compound & symmetry & case & functional & remark & result & expt. \\
\hline
Li$_{5}$Cu$_{12}$Al$_{12}$ & I$\bar{4}$3m, No. 217 & wavelength: 1240, thickness: 10 & r2SCAN & - & smallest principal value of ħω_p 3.43 eV; intermediate principal plasma energy normalized to the largest 1; reflectivity at 1240 nm 82 %; localised surface plasmon Q factor (−ε$_{1}$/ε$_{2}$) for 1240 nm light 0.62; CIELAB L* 87; CIELAB a* 6 & - \\
InGaS2 & Pmn21 & - & HSE06 & - & theoretical E$_{g}$^dir 2.74 eV & - \\
ZrSiO & P4/nmm & - & PBEsol & - & average volume per atom 13.0 Å^3/atom & - \\
Sr$_{3}$Ta$_{2}$O$_{8}$ & C2/c, No. 15 & (22$\bar{1}$) surface plane & r2SCAN & - & surface energy γ 0.65 J m-2 & - \\
HfOSe & P2$_{1}$3, No. 198 & temperature: 300 & Boltzmann equation in r2SCAN & - & r2SCAN direction-averaged lattice thermal conductivity κ$_{L}$ at 300 K 7.9 W/m·K; worst-direction phonon thermal conductivity k$_{ph}$ at 300 K (Boltzmann transport, r2SCAN) 7.95 W/m·K; ratio of κ$_{L}$ in the most conductive direction to that in the least conductive at 300 K (Boltzmann transport, r²SCAN) 1.00; average phonon broadening relative to mode frequency at 300 K from the BTE with the r2SCAN functional 0.61 %; fraction of the phonon thermal conductivity carried by interband tunneling at 300 K (r2SCAN BTE) 1.19 % & - \\
Ba4Al4Ge3Si & Pmm2 & - & r2SCAN+rVV10 & the magnetic order is undecided & total magnetic moment per atom 0.06 μB per atom & - \\
LiBO$_{2}$ & I$\bar{4}$2d, No. 122 & temperature: 300 & r2SCAN & - & maximum directional lattice thermal conductivity at 300 K from the Boltzmann transport equation with r2SCAN 37.85 W/m·K; κ$_{L}$ (avg., isotopically pure, 300 K, r2SCAN-BTE) 36.49 W/m·K; Γ$_{4ph}$/Γ$_{total}$ of heat-carrying phonons at 300 K (r2SCAN, BTE) 4.0 %; phonon mean-free-path at a normalised accumulated thermal conductivity of 0.5 at 300 K (Peierls–Boltzmann equation, r²SCAN) 72.3 nm; κ$_{ph}$,a (300 K, r2SCAN BTE) 34.03 W/m·K; BTE-calculated b-direction phonon thermal conductivity κ$_{ph}$ at 300 K in r2SCAN 34.03 W/m·K & - \\
gamma-P$_{3}$N$_{5}$ & - & - & r2SCAN+rVV10 & - & average volume per atom 9.5 Å^3/atom & volume = 9.25 Å³/atom (diffraction) \\